Simulation summary

## rock-salt GaN (Fm-3m)
PET-OMat-S (machine-learned potential) results
volume: 10 Å³ per atom
lab value: GaN (P63mc): volume 11.52 Å³/atom (diffraction)

## Zr₁₂O₃N (P312, no. 149)
vdW-DF3-opt1 results
volume: 18 Å³ per atom